Calculated properties

Task: estimate the r2SCAN+D3(BJ) result for orthorhombic CCl<sub>2</sub>F<sub>2</sub> (space group #43) (at 2 gigapascals).
Answer: CBM effective mass 2.22 m₀

As measured, unstrained Ti2Sn (P63/mmc) has a volume of 17.81 Å³/atom (diffraction).
Task: estimate the r2SCAN result for hexagonal Ti<sub>2</sub>Sn (space group #194) (uniaxial strain ∥ [11-20]: -3%).
Answer: average volume per atom 17.9 A^3/atom

Q: What does MS-PBEl give for trigonal Ir<sub>2</sub>Cu<sub>4</sub>Al<sub>9</sub> (space group #164)?
A: The density of electronic states g(E) within roughly 0.4 eV on either side of the Fermi level is 0.201 states/eV per atom.

Q: What does r2SCAN+rVV10 give for monoclinic PO<sub>2</sub> (space group #14)?
A: The average volume per atom is 12.3 A^3/atom.

Task: estimate the PBEsol result for tetragonal Li<sub>2</sub>MnCl<sub>4</sub> (space group #82) (spiral order, spins rotating in 120° steps).
Answer: net spin moment 0.00 Bohr magnetons per atom

Q: What does HSEsol give for orthorhombic CdHg<sub>4</sub>Se<sub>3</sub>STe (space group #20) (+2% biaxial strain parallel to (010))?
A: The total energy per atom referenced to zero strain is 3.295 meV/atom and the mean in-plane stress (negative in compression) is 0.942 GPa.

Q: What does revTPSS give for trigonal Mn<sub>3</sub>Fe<sub>2</sub>Pd (space group #156) (remark: not the ground state)?
A: The net spin moment is 2.80 Bohr magnetons per atom.

Task: estimate the PBEsol result for hexagonal Y<sub>3</sub>RuTl<sub>3</sub>Ge<sub>2</sub> (space group #189) (remark: without LO-TO splitting).
Answer: top zone-centre optical mode 196 cm^-1

Q: What does HISS give for orthorhombic V<sub>6</sub>MnCo (space group #65) (+1.5% biaxial strain parallel to (010)) (remark: doubtful: the run may have ended in a false, metastable or unconverged electronic or spin state)?
A: The density of electronic states g(E) within roughly 0.4 eV on either side of the Fermi level is 0.690 states/eV per atom.

Task: estimate the rSCAN result for PtBiSe (space group Pmn21).
Answer: density of electronic states g(E) within roughly 0.2 eV on either side of the Fermi level 0.526 states/eV per atom

Q: What does MACE-MPA-0 (machine-learned potential) give for tetragonal RhCo<sub>2</sub>Ir<sub>2</sub>Al<sub>5</sub> (space group #123)?
A: The average volume per atom is 12.8 A^3/atom.

Q: What does MS1 give for dolomite CaMgC<sub>2</sub>O<sub>6</sub> (space group #148)?
A: The theoretical direct band gap is 6.281 eV.

Q: What does HSE06 give for ThRhAs (space group P-42m)?
A: The theoretical energy band gap is 0.00 eV.

Task: estimate the r2SCAN result for rhombohedral TiBi<sub>2</sub>FeO<sub>6</sub> (space group #146).
Answer: C<sub>11</sub> -122.4 GPa, C<sub>12</sub> 431.7 GPa, C<sub>13</sub> 34.86 GPa, C<sub>33</sub> 109.1 GPa, C<sub>44</sub> -567.2 GPa and highest spin moment of any atom 3.495 Bohr magnetons

Task: estimate the PET-OMat-S (machine-learned potential) result for rhombohedral Sn<sub>7</sub>Si<sub>4</sub>C<sub>3</sub> (space group #160).
Answer: formation energy 0.48 eV/atom

Task: estimate the HSE06 result for rhombohedral InBiS<sub>2</sub> (space group #166) (+2.4% (0001) biaxial strain, out-of-plane dimension fixed).
Answer: theoretical energy band gap 0.00 eV

Q: What does r2SCAN give for orthorhombic KNp<sub>2</sub>Te<sub>6</sub> (space group #71)?
A: The formation energy is -1.06 eV/atom.

Q: What does GAM give for tetragonal SrNiMnGe<sub>2</sub> (space group #119) (-1% biaxial strain parallel to (110))?
A: The theoretical energy band gap is 0.00 eV.

Q: What does LAK give for Ni8CuAu3 (space group P-6m2)?
A: The net spin moment is 0.51 Bohr magnetons per atom.

Task: estimate the r2SCAN result for monoclinic MoTa<sub>2</sub>Nb<sub>4</sub> (space group #12) (at 6 gigapascals).
Answer: average volume per atom 17.1 A^3/atom

Task: estimate the r2SCAN result for trigonal Mg<sub>3</sub>Zn<sub>3</sub>S<sub>4</sub>Se<sub>2</sub> (space group #156) (uniaxial strain ∥ [1-100]: +1%).
Answer: CBM effective mass 0.21 m₀

Q: What does PBEsol give for orthorhombic Au<sub>6</sub>ZnGa (space group #65)?
A: The formation energy is -0.11 eV/atom.

Q: What does HSE06 give for W3MoO12 (space group I4mm) (+1% biaxial strain in the (110) plane)?
A: The average volume per atom is 14.1 A^3/atom.

Q: What does MN12-SX give for alpha-CF<sub>4</sub> (space group #15) (at 2 gigapascals)?
A: The theoretical direct band gap is 12.42 eV.

Experiment gives CaF2 (Fm-3m) a volume of 13.50 Å³/atom (100 K, diffraction).
Q: What does LDA give for CaF2 (space group Fm-3m)?
A: The average volume per atom is 12.9 A^3/atom.

Q: What does PET-MAD-S 1.6 (machine-learned potential) give for Cu2ZnSiTe4 (space group P1)?
A: The total-energy difference E − E(ordered I-42m) is 6.053 meV/atom.

Q: What does MACE-MPA-0 (machine-learned potential) give for monoclinic Y<sub>2</sub>Bi<sub>4</sub>O<sub>9</sub> (space group #12)?
A: The lowest Γ-point phonon frequency excluding acoustic modes (imaginary reported as negative) is -59.34 cm^-1.

Task: estimate the HSE06 result for tetragonal NbW<sub>4</sub>Mo<sub>5</sub> (space group #123) (uniaxial strain ∥ [001]: +2%).
Answer: density of electronic states g(E) within roughly 0.2 eV on either side of the Fermi level 0.421 states/eV per atom

When CO2 (Pa-3) is measured, the volume is 14.82 Å³/atom (150 K, diffraction).
Q: What does r2SCAN+D3(BJ) give for CO2 (space group Pnma) (remark: doubtful)?
A: The average volume per atom is 14.0 A^3/atom.

Q: What does r2SCAN give for cubic TiCo<sub>5</sub> (space group #216) (remark: doubtful)?
A: The average volume per atom is 11.8 A^3/atom.

Q: What does PBEsol0 give for tetragonal Sr<sub>2</sub>Ca<sub>2</sub>Sb<sub>2</sub>Se (space group #139) (using the Sr<sub>2</sub>Ca<sub>2</sub>Sb<sub>2</sub>S cell parameters)?
A: The theoretical direct band gap is 2.258 eV.

Q: What does PBEsol give for CsCaClBr2 (space group Cmcm)?
A: The lowest Γ-point phonon frequency excluding acoustic modes (imaginary reported as negative) is 40.25 cm^-1.